First-principles data

K4SbVO6 [P3] by MACE-MPA-0 (machine-learned potential) → volume per atom 17.5 Å³/atom
N4Ta3W [Imm2], -2% (010) biaxial strain by SevenNet-l3i5 (machine-learned potential) → volume per atom 10.4 Å³/atom
PtS2Se2Sn [C2/m] by PBE+D3(BJ) → volume per atom 21.2 Å³/atom
PbS3SeSn3 [P4/mmm] by SevenNet-l3i5 (machine-learned potential) → volume per atom 26.2 Å³/atom
AlInN6Sc4 [Pm] by DFT-PBEsol → volume per atom 10.9 Å³/atom
ScAuSi [P-6m2] by DFT-PBEsol → volume per atom 17.3 Å³/atom; vs experiment: volume = 17.42 Å³/atom (diffraction)
Ti7Cu3Al4 [P4mm] by DFT-PBE → volume per atom 15.4 Å³/atom
Ti2MoN3 [P-3m1], at 10 GPa by SCAN → volume per atom 9.4 Å³/atom
MoNbSe8W2 [P-6m2] by GFN1-xTB (tight binding) (remark: doubtful: it relaxed to a cell whose proportions differ from the given one's by over 8%) → volume per atom 18.8 Å³/atom
OSYb2 [P4/mmm] by DFT-PBEsol → volume per atom 17.5 Å³/atom
C2Fe5GeMg2 [P4/mbm] by DFT-PBE → volume per atom 10.7 Å³/atom
Al2GaP3 [Cmc21], Cmc21 atomic arrangement with 56% mixed pairs by MACE-MPA-0 (machine-learned potential) → volume per atom 20.9 Å³/atom
HfSe8TiZr2 [I-42m] by PBEsol+U → volume per atom 23.4 Å³/atom
Au2BiS3 [P21/c] by DFT-PBEsol → volume per atom 23.2 Å³/atom
Au5Bi [R32], +1.6% uniaxial deformation along [1-100] by PET-MAD-S 1.6 (machine-learned potential) → volume per atom 19.5 Å³/atom
ordered Cd0.75Zn0.25Se [Pm] by PET-OMAD-S+D3(BJ) (machine-learned potential) → volume per atom 25.8 Å³/atom
CoCsF4Li [P4/mmm] by DFT-PBE (remark: not the ground state) → volume per atom 17.0 Å³/atom
Pb7Pt2Sn [Cm], -1% (001) biaxial strain by PET-OMAD-S (machine-learned potential) → volume per atom 26.3 Å³/atom
Co3Fe2Pt [Cmmm] by MACE-MPA-0 (machine-learned potential) → volume per atom 12.4 Å³/atom
ordered WS0.75Se1.25 [P3m1], +2% (0001) biaxial strain by PBE+D3(BJ) → volume per atom 19.5 Å³/atom
O6Si2Ti [C222] by PET-MAD-S 1.6 (machine-learned potential) → volume per atom 15.6 Å³/atom
Ga7Ni4Zn2 [C2/m] by DFT-PBE → volume per atom 15.8 Å³/atom
In3As2Sb [P3m1] by DFT-r2SCAN → volume per atom 30.5 Å³/atom
INbP [P-6m2] by PBE+D3(BJ) → volume per atom 21.5 Å³/atom
O6RuSr2Ti [P4/mmm], -2.25% (001) biaxial strain by SevenNet-0 (machine-learned potential) → volume per atom 12.1 Å³/atom
iridium oxide [P42/mnm] by DFT-r2SCAN → volume per atom 10.8 Å³/atom; vs experiment: volume = 10.68 Å³/atom (diffraction)
Au2In2O3S3 [C2], +2% (100) biaxial strain by DFT-PBEsol → volume per atom 17.9 Å³/atom
yttrium orthoaluminate [R32], at 4 gigapascals by DFT-PBEsol → volume per atom 11.1 Å³/atom; vs experiment: YAlO3 (P63/mmc) at ambient pressure: volume = 12.34 Å³/atom (diffraction)
ordered Sn0.5Ge0.5O2 [P21/c], -1.6% (001) biaxial strain by rigid-ion Morse (force field) → volume per atom 9.8 Å³/atom
delta′-niobium nitride, at 20 gigapascals by DFT-PBEsol → volume per atom 9.8 Å³/atom; vs experiment: NbN (P63/mmc) at ambient pressure: volume = 10.55 Å³/atom (diffraction)
Ge2SiTa [P-4m2] by DFT-PBEsol → volume per atom 23.2 Å³/atom
WTi2VS8 [Cmm2] by PET-MAD-S 1.6 (machine-learned potential) → volume per atom 18.6 Å³/atom